According to DFT-r2SCAN, the zinc cobalt aluminum oxide ZnCo<sub>2</sub>Al<sub>2</sub>O<sub>7</sub> [R3m] has a V/N of 9.3 A^3/atom. According to DFT-r2SCAN, NaNbB<sub>2</sub>O<sub>6</sub> [P2<sub>1</sub>] has a V/N of 12.6 A^3/atom. At the DFT-r2SCAN level, the lanthanum platinum germanide LaPt<sub>3</sub>Ge<sub>2</sub> [P6/mmm] shows a V/N of 18.7 A^3/atom. According to DFT-r2SCAN, Ca7Ag4Si4 [Immm] has a V/N of 24.6 A^3/atom. At the r2SCAN+rVV10 level, CsSrSb [P4/nmm] shows a V/N of 47.2 A^3/atom. At the r2SCAN+rVV10 level, the calcium platinum fluoride CaPtF<sub>6</sub> [P-31c] shows a V/N of 14.2 A^3/atom. Experimentally, CaPtF6 (R-3) has a volume of 14.64 Å³/atom (diffraction). According to DFT-r2SCAN, the calcium dysprosium silicide CaDySi<sub>2</sub> [Pmmn] has a V/N of 22.4 A^3/atom. At the DFT-r2SCAN level, intermetallic Pd<sub>4</sub>Pb<sub>5</sub> [R-3m] shows a V/N of 23.5 A^3/atom. According to DFT-r2SCAN, the tantalum rhenium oxide TaReO<sub>6</sub> [P2<sub>1</sub>] has a V/N of 13.4 A^3/atom. At the r2SCAN+rVV10 level, Bi2ZnTiO6 [I4mm] shows a V/N of 13.1 A^3/atom. According to r2SCAN+rVV10, TlYO2Br2 [Pmmn] has a V/N of 23.4 A^3/atom. At the r2SCAN+rVV10 level, CdP<sub>2</sub>O<sub>6</sub> [C2/c] shows a V/N of 13.3 A^3/atom. Experimentally, CdP2O6 (Pbca) has a volume of 12.86 Å³/atom (diffraction). At the DFT-r2SCAN level, Mg3Nb6O9F2 [P-3m1] shows a V/N of 12.1 A^3/atom. At the r2SCAN+rVV10 level, the actinium iodide AcI<sub>2</sub> [P-3m1] shows a V/N of 42.4 A^3/atom. According to DFT-r2SCAN, the molybdenum nitride Mo<sub>5</sub>N<sub>6</sub> [P6<sub>3</sub>/mcm] has a V/N of 10.4 A^3/atom. At the DFT-r2SCAN level, Li2CaSiSe4 [I-42m] shows a V/N of 22.6 A^3/atom. At the r2SCAN+rVV10 level, RbSiHSe [C2/m] shows a V/N of 23.9 A^3/atom. According to DFT-r2SCAN, the thorium rhodium arsenide ThRhAs [Pnma] has a V/N of 20.9 A^3/atom. According to r2SCAN+rVV10, the titanium oxide TiO<sub>2</sub> [P4<sub>2</sub>/nmc] has a V/N of 9.7 A^3/atom. Measurements on TiO2 (P42/mnm) find a volume of 10.40 Å³/atom (diffraction). At the DFT-r2SCAN level, Ac2RuSiAs [P4/nmm] shows a V/N of 27.8 A^3/atom. At the r2SCAN+rVV10 level, beta-Zn2P2O7 [C2/m] shows a V/N of 10.6 A^3/atom. When Zn2P2O7 (C2/c) is measured, the volume is 11.02 Å³/atom (350 K, diffraction). According to DFT-r2SCAN, ordered Ga<sub>0.9375</sub>Al<sub>0.0625</sub>O<sub>2</sub>H [Pm] has a V/N of 8.2 A^3/atom. At the DFT-r2SCAN level, the lutetium iron cobalt germanide LuFeCoGe<sub>2</sub> [I-4m2] shows a V/N of 15.9 A^3/atom. At the DFT-r2SCAN level, ordered Sr<sub>0.5</sub>Ca<sub>0.5</sub>HgO<sub>2</sub> [R-3m] shows a V/N of 18.7 A^3/atom.